Calculated properties

## AlB$_{2}$N$_{2}$P [#156]
DFT (r2SCAN) results
lattice constant a: 2.988 Å
lattice constant c: 7.421 Å
density: 3.114 g/cm³
mean distance to the nearest neighbour: 1.654 Å
shortest distance from N to its first shell of neighbours: 1.523 Å
longest distance from N to its first shell of neighbours: 1.572 Å

## ScAgO$_{2}$ [#194]
DFT (PBEsol) results
lattice constant a: 3.196 Å
lattice constant c: 12.28 Å
density: 5.652 g/cm³
mean distance to the nearest neighbour: 2.064 Å

## GaAl$_{2}$PAs$_{2}$ [#156]
DFT (PBEsol) results
lattice constant a: 3.964 Å
lattice constant c: 9.703 Å
density: 3.830 g/cm³
mean distance to the nearest neighbour: 2.411 Å

## Ti$_{2}$AlN MAX phase, biaxially strained by -2.4% in the (0001) plane
DFT (PBEsol) results
lattice constant a: 2.894 Å
lattice constant c: 13.73 Å
density: 4.560 g/cm³
mean distance to the nearest neighbour: 2.234 Å
shortest distance from Al to its first shell of neighbours: 2.809 Å
longest distance from Al to its first shell of neighbours: 2.894 Å
experiment: unstrained Ti2AlN (hexagonal H phase, P63/mmc): a = 2.991 Å, density 4.31 g/cm³ (298 K, calculated from lattice parameters)

## delafossite CuGaO$_{2}$, under uniaxial strain of +2.4% in the [0001] direction
DFT (PBEsol) results
lattice constant a: 2.953 Å
lattice constant c: 17.55 Å
density: 6.210 g/cm³
mean distance to the nearest neighbour: 1.910 Å
shortest distance from O to its first shell of neighbours: 1.880 Å
longest distance from O to its first shell of neighbours: 2.000 Å
experiment: unstrained CuGaO2 (R-3m): density 6.034 g/cm³ (X-ray); unstrained CuGaO2 (delafossite, R-3m): a = 2.98 Å

## HfWN$_{2}$ [#187]
DFT (PBEsol) results
lattice constant a: 2.918 Å
lattice constant c: 5.847 Å
density: 15.03 g/cm³
mean distance to the nearest neighbour: 2.189 Å

## ScAu$_{2}$Al [#225]
DFT (PBEsol) results
lattice constant a: 6.508 Å
density: 11.23 g/cm³
mean distance to the nearest neighbour: 2.818 Å
experiment: a = 6.53 Å

## Sc2GaN3 [I4/mmm], -1.5% uniaxial strain along [001]
DFT (PBEsol) results
lattice constant a: 3.135 Å
lattice constant c: 12.94 Å
density: 5.266 g/cm³
mean distance to the nearest neighbour: 2.118 Å
shortest distance from Sc to its first shell of neighbours: 2.115 Å
longest distance from Sc to its first shell of neighbours: 2.234 Å

## Ca3NSb [Pm-3m], -1% biaxial strain in the (111) plane
DFT (PBEsol) results
lattice constant a: 4.786 Å
density: 3.879 g/cm³
mean distance to the nearest neighbour: 2.588 Å
shortest distance from Ca to its first shell of neighbours: 2.393 Å
longest distance from Ca to its first shell of neighbours: 2.393 Å
strain normal to the (111) plane: 0.427 %
experiment: unstrained Ca3NSb (Pm-3m): a = 4.854 Å (powder X-ray diffraction)

## NaHF$_{2}$ [#166], under 4 GPa pressure
DFT (PBEsol) results
lattice constant a: 3.295 Å
lattice constant c: 13.75 Å
density: 2.389 g/cm³
mean distance to the nearest neighbour: 1.408 Å
shortest distance from Na to its first shell of neighbours: 2.226 Å
longest distance from Na to its first shell of neighbours: 2.226 Å
experiment: NaHF2 (R-3m) at ambient pressure: a = 3.468, c = 13.76 Å (298 K, X-ray powder diffraction with a tungsten internal standard), density 2.14 g/cm³

## L12 TaCo3 [Pm-3m]
DFT (PBEsol) results
lattice constant a: 3.589 Å
density: 12.85 g/cm³
mean distance to the nearest neighbour: 2.538 Å
shortest distance from Ta to its first shell of neighbours: 2.538 Å
longest distance from Ta to its first shell of neighbours: 2.538 Å
experiment: a = 3.67 Å (diffraction), density 12.25 g/cm³ (α, Cu3Au type, X-ray density, metastable phase, X-ray diffraction)

## altaite (PbTe)
DFT (PBEsol) results
lattice constant a: 6.444 Å
density: 8.312 g/cm³
mean distance to the nearest neighbour: 3.222 Å
shortest distance from Te to its first shell of neighbours: 3.222 Å
longest distance from Te to its first shell of neighbours: 3.222 Å
experiment: a = 6.46 Å (cubic, 298 K), density 8.15 g/cm³ (altaite, 298 K)

## C15 TaV2 [Fd-3m]
DFT (PBEsol) results
lattice constant a: 7.047 Å
density: 10.74 g/cm³
mean distance to the nearest neighbour: 2.635 Å
experiment: a = 7.16 Å (diffraction)

## rock-salt CaSe [#225]
DFT (PBEsol) results
lattice constant a: 5.867 Å
density: 3.915 g/cm³
mean distance to the nearest neighbour: 2.934 Å
shortest distance from Ca to its first shell of neighbours: 2.934 Å
longest distance from Ca to its first shell of neighbours: 2.934 Å
experiment: a = 5.91 Å (host lattice for dilute Eu2+ doping), density 3.8 g/cm³

## TiW$_{2}$ [#164]
DFT (PBEsol) results
lattice constant a: 4.437 Å
lattice constant c: 2.743 Å
density: 14.75 g/cm³
mean distance to the nearest neighbour: 2.708 Å

## cassiterite (SnO$_{2}$), biaxially strained by -3% in the (001) plane
DFT (PBEsol) results
lattice constant a: 4.630 Å
lattice constant c: 3.294 Å
density: 7.088 g/cm³
mean distance to the nearest neighbour: 2.011 Å
shortest distance from Sn to its first shell of neighbours: 2.011 Å
longest distance from Sn to its first shell of neighbours: 2.075 Å
experiment: unstrained SnO2 (cassiterite, P42/mnm): density 6.95 g/cm³ (single crystal); unstrained SnO2 (rutile, P42/mnm): a = 4.737, c = 3.186 Å (low temperature)

## ScInAlN3 [P3m1], +1% uniaxial strain along [0001]
DFT (PBEsol) results
lattice constant a: 3.114 Å
lattice constant c: 7.676 Å
density: 5.895 g/cm³
mean distance to the nearest neighbour: 2.173 Å
shortest distance from In to its first shell of neighbours: 2.276 Å
longest distance from In to its first shell of neighbours: 2.310 Å

## 3R-AgInO$_{2}$, biaxially strained by -1% in the (0001) plane
DFT (PBEsol) results
lattice constant a: 3.242 Å
lattice constant c: 18.94 Å
density: 7.361 g/cm³
mean distance to the nearest neighbour: 2.092 Å
shortest distance from Ag to its first shell of neighbours: 2.067 Å
longest distance from Ag to its first shell of neighbours: 2.067 Å
experiment: unstrained AgInO2 (3-layer polytype, R-3m): a = 3.276, c = 18.875 Å (powder X-ray diffraction)

## hexagonal La2O3 [P-3m1], at 6 GPa
DFT (PBEsol) results
lattice constant a: 3.880 Å
lattice constant c: 5.855 Å
density: 7.086 g/cm³
mean distance to the nearest neighbour: 2.394 Å
shortest distance from La to its first shell of neighbours: 2.331 Å
longest distance from La to its first shell of neighbours: 2.649 Å
experiment: La2O3 (hexagonal, P-3m1) at ambient pressure: a = 3.945, c = 6.151 Å, density 6.51 g/cm³ (X-ray)

## LaAl2Ge2 [P-3m1]
DFT (PBEsol) results
lattice constant a: 4.280 Å
lattice constant c: 6.935 Å
density: 5.104 g/cm³
mean distance to the nearest neighbour: 2.661 Å
experiment: a = 4.297, c = 7.013 Å (diffraction)

## Ti$_{2}$Cd [#139]
DFT (PBEsol) results
lattice constant a: 2.817 Å
lattice constant c: 13.32 Å
density: 6.541 g/cm³
mean distance to the nearest neighbour: 2.799 Å
experiment: a = 2.865, c = 13.42 Å (MoSi2 type)

## dolomite CaMgC2O6 [R-3]
DFT (PBEsol) results
lattice constant a: 4.818 Å
lattice constant c: 15.85 Å
density: 2.882 g/cm³
mean distance to the nearest neighbour: 1.480 Å
shortest distance from Ca to its first shell of neighbours: 2.369 Å
longest distance from Ca to its first shell of neighbours: 2.369 Å
experiment: a = 4.808, c = 16.01 Å (dolomite), density 2.8 g/cm³ (dolomite, average for mineral)

## zinc-blende BP [F-43m], +0.75% uniaxial strain along [111]
DFT (PBEsol) results
lattice constant a: 4.527 Å
density: 2.991 g/cm³
mean distance to the nearest neighbour: 1.958 Å
shortest distance from P to its first shell of neighbours: 1.958 Å
longest distance from P to its first shell of neighbours: 1.967 Å
mean transverse strain: -0.068 %
experiment: unstrained BP (cubic, F-43m): density 2.97 g/cm³; unstrained BP (zinc blende, F-43m): a = 4.538 Å (single crystal, 100 K, single-crystal XRD)

## CuAu-type In$_{0.5}$Ga$_{0.5}$P
DFT (PBEsol) results
lattice constant a: 3.991 Å
lattice constant c: 5.690 Å
density: 4.515 g/cm³
mean distance to the nearest neighbour: 2.418 Å
shortest distance from In to its first shell of neighbours: 2.523 Å
longest distance from In to its first shell of neighbours: 2.523 Å